PBE gives a nanosheet of ScGe2SbS5 (in-plane ε_xx = ε_yy = -1%) an average nearest-neighbor distance of 2.635 Å, a height difference Δz between the highest and lowest atoms of 12.59 Å, a shortest Sc–neighbor distance in the first coordination shell of 2.487 Å and a maximum first-shell bond length around scandium of 2.776 Å.

HSE06 predicts that ordered Hg0.25Zn0.75Te (space group P3m1, trigonal) has a calculated minimum direct band gap of 1.089 eV.

PBEsol gives wurtzite Si0.5Ge0.5 (remark: without LO-TO splitting) a highest optical phonon frequency at Γ of 405 cm⁻¹. In the lab, Si0.5Ge0.5 (diamond-type random alloy, Fd-3m) shows a highest zone-centre phonon of 490 cm⁻¹ (film, 300 K, Raman scattering).

optB88-vdW gives W2V2S3Se5 (space group Pm, monoclinic) a calculated energy gap of 0.00 eV.